Computed values

MACE-MPA-0 (machine-learned potential) run on Ge₂Sb₂Se₂S₃ (space group No. 8) finished: cell volume per atom = 26.3 Å3/atom
non-SCC DFTB (tight binding) run on beta-trisilicon tetranitride finished: cell volume per atom = 10.5 Å3/atom; vs measured: volume = 10.40 Å³/atom (295 K, diffraction)
PET-MAD-S 1.6 (machine-learned potential) run on TiSe (titanium(II) selenide) (space group No. 62) finished: cell volume per atom = 17.5 Å3/atom; vs measured: volume = 17.56 Å³/atom (diffraction)
PBEsol run on B1 gallium(III) nitride finished: cell volume per atom = 9.4 Å3/atom; vs measured: GaN (P63mc): volume = 11.52 Å³/atom (diffraction)
PBEsol run on Ni₅PtSi₃ (space group No. 38) finished: cell volume per atom = 11.5 Å3/atom
PBE run on ZnSnO₃ (zinc tin trioxide) (space group No. 12) finished: cell volume per atom = 12.8 Å3/atom
PBE run on MoO3 (space group P6/mmm) finished: cell volume per atom = 15.2 Å3/atom; vs measured: MoO3 (Pnma): volume = 12.69 Å³/atom (diffraction)
MACE-MPA-0 (machine-learned potential) run on Ni3Cu2Ag3Sn4 (space group P2/m) finished: cell volume per atom = 17.8 Å3/atom
PBE run on Ti3Sn2Sb2 (space group C2/m) finished: cell volume per atom = 23.3 Å3/atom
r²SCAN run on Bi2NbVO8 (space group I-4m2) finished: cell volume per atom = 15.0 Å3/atom
MACE-MPA-0 (machine-learned potential) run on ZnAl₂ (space group No. 71) finished: cell volume per atom = 16.2 Å3/atom
GFN1-xTB (tight binding) run on SnPbSi₄Ge₆ (space group No. 5) finished: cell volume per atom = 25.2 Å3/atom
MACE-MPA-0 (machine-learned potential) run on AgCrTiS4 (space group Imma) finished: cell volume per atom = 19.6 Å3/atom
MACE-MPA-0 (machine-learned potential) run on MoNiSi (space group F-43m) finished: cell volume per atom = 14.6 Å3/atom
PBE+D3(BJ) run on FePSe₃ (space group No. 148) (remark: doubtful) finished: cell volume per atom = 18.7 Å3/atom; vs measured: FePSe3 (R3): volume = 22.43 Å³/atom (diffraction)
rSCAN run on ordered AlSb₀.₅As₀.₅ (space group No. 115) finished: cell volume per atom = 26.1 Å3/atom